DFT results

As measured, TiO2 (anatase, I41/amd) has a smallest direct gap of 3.5 eV. ramsdellite-type titanium(IV) oxide was studied in PBEsol, where its theoretical min. direct gap equals 2.686 eV.
orthorhombic Ga3La2PdRh2 (Amm2) was studied in PBEsol, where its near-Fermi-level density of states (DOS, window half-width ≈ 0.2 eV) equals 0.699 states/eV per atom.
cubic krypton (Kr) (Fm-3m) was studied in r²SCAN+D4, where its V/N equals 47.0 Å³/atom.
monoclinic MgO8P2Sn (C2/m) (+1% biaxial strain in the (010) plane) was studied in r2SCAN (remark: doubtful), where its hole effective mass (harmonic mean over directions) equals 2.062 m_0.
monoclinic Fe3Ir2Ni3Pt4 (P2/m) was studied in PET-OMat-S (machine-learned potential), where its ΔEf equals -0.14 eV per atom.
orthorhombic BO2SeY (Cmc2_1) was studied in PBEsol, where its average electron effective mass equals 1.45 m_0.
Within PBEsol+DMFT, Cr4CoNiB4 (Pmmm) is found to have a max. long-lived d moment (PM state) of 0.225 Bohr magnetons, an instantaneous d-shell moment (maximum over sites) of 1.937 Bohr magnetons and a quasiparticle mass enhancement 1/Z of 1.306.
Within EAM (force field), MoAu5 (P-62m) is found to have a B0 of 158 GPa.
Within PBEsol+DMFT, rutile VO2 (P42/mnm) (+1.2% shear strain between [110] and [001]) is found to have a max. long-lived d moment (PM state) of 0.685 Bohr magnetons, an instantaneous d-shell moment (maximum over sites) of 1.584 Bohr magnetons and a quasiparticle mass enhancement 1/Z of 2.045.
Within PBEsol, Ca2Fe2N3 (C2/m) (-2.4% uniaxial strain along [010]) is found to have a V/N of 11.9 Å³/atom.
Within HISS, tetragonal AgIn2LiSe4 (I-4) is found to have a theoretical band gap Eg of 2.26 eV.
orthorhombic Mg2Pb3Se4Te (Imm2) was studied in LDA (remark: doubtful: it includes the strain energy of another functional's geometry), where its ΔEf equals -0.57 eV per atom.
Within SCAN, orthorhombic Co6NiPd (Pmm2) is found to have a magnetization M of 1.49 μ_B/atom.
rhombohedral AgAlF6 (R-3) (-3% uniaxial strain along [0001]) was studied in r2SCAN (remark: doubtful: the average over energy may be far from the value at the Fermi level itself, and can even change the other way), where its near-Fermi-level density of states (DOS, window half-width ≈ 0.2 eV) equals 1.334 states/eV per atom.
As measured, NbSi2 (P6422) has a Debye temperature of 688 K (single crystal, from elastic constants by resonant ultrasound spectroscopy). orthorhombic niobium disilicide (NbSi2) (Cmcm) was studied in HSE06, where its Debye temperature from elastic wave velocities equals 549.4 K.
In experiments on ZnS (phase not stated), the hole mass is 0.59 m_e. Within GLLB-SC, 6H-ZnS (P63mc) is found to have a hole effective mass (harmonic mean over directions) of 0.447 m_0.
Within r²SCAN-L, monoclinic Ag2BaSSe3Sn (Cm) (remark: doubtful: the gap is so narrow that the bands may be crossed or inverted) is found to have a theoretical band gap Eg of 0.13 eV.
Experimentally, GaMg (I41/a) has a formation enthalpy of -26 kJ/mol (referred to solid Mg and solid Ga). monoclinic GaMg (C2/m) was studied in PET-OMat-S (machine-learned potential) (remark: doubtful: it relaxed to a cell whose proportions differ from the given one's by over 8%), where its ΔEf equals -0.12 eV per atom.
Experimentally, ZnWO4 (monoclinic, P2/c) has a formation enthalpy of -1273.8 kJ/mol (298 K). Within PBEsol, tetragonal zinc tungsten oxide (ZnWO4) (I4_1/a) is found to have a ΔEf of -1.86 eV per atom.
Within HSE06, trigonal CoH6KZn (P312) (at 10 GPa) is found to have a theoretical band gap Eg of 2.40 eV.
Co3FeNi4 (Cm) was studied in EAM (force field), where its V/N equals 11.1 Å³/atom.
D022 TaAl3 (I4/mmm) was studied in r2SCAN, where its near-Fermi-level density of states (DOS, window half-width ≈ 0.2 eV) equals 0.150 states/eV per atom, its mean carrier speed at the Fermi energy equals 3.379 10⁵ m/s, its VRH shear modulus G equals 115.6 GPa, its VRH Young's modulus equals 273.5 GPa, its C11 equals 270.7 GPa and its C12 equals 104.0 GPa.
Within PBEsol+DMFT, orthorhombic Fe5NiPt4 (Pmmm) is found to have a max. long-lived d moment (PM state) of 2.495 Bohr magnetons and an instantaneous d-shell moment (maximum over sites) of 2.756 Bohr magnetons.
Within r2SCAN, cubic CrFe3S4 (P-43m) (remark: doubtful) is found to have a V/N of 19.7 Å³/atom.
Within PBEsol, monoclinic AsInK (C2/m) is found to have a ΔEf of -0.41 eV per atom.
Experimentally, Sn (I41/amd) has a volume of 27.06 Å³/atom (298 K, diffraction). Within CHGNet 0.3.0 (machine-learned potential), hcp Sn (P63/mmc) (remark: doubtful: it relaxed to a cell whose proportions differ from the given one's by over 8%) is found to have a V/N of 28.4 Å³/atom.
Within HSE06, monoclinic iron(III) arsenate (FeAsO4) (C2) is found to have a magnetization M of 0.00 μ_B/atom.
Within r2SCAN, monoclinic HfSe6Ti2 (C2/m) is found to have a d_min(Ti–first shell) of 2.515 Å and a largest Ti–ligand distance in the first coordination shell of 2.600 Å.
tetragonal FeZn2 (I4/mmm) (spins up-up-down) was studied in BEEF-vdW, where its magnetization M equals 0.27 μ_B/atom.
tetragonal S2TeY2 (I4/mmm) was studied in MACE-MPA-0 (machine-learned potential), where its C11 equals 85.16 GPa, its C12 equals 37.47 GPa, its C13 equals 21.28 GPa, its C33 equals 96.88 GPa and its C44 equals -27.80 GPa.
rhombohedral Ba2Ga2MnO6 (R-3m) was studied in SevenNet-l3i5 (machine-learned potential), where its lowest Γ-point phonon frequency excluding acoustic modes (imaginary reported as negative) equals -113.4 1/cm.
tetragonal Br3PbTl (I4/mcm) was studied in r2SCAN, where its crystallographic density Dx equals 5.680 g/cm3, its mean nearest-neighbour distance equals 3.083 Å, its unit-cell edge length a equals 8.020 Å, its lattice parameter c equals 11.84 Å and its shortest interatomic distance involving Pb equals 2.960 Å.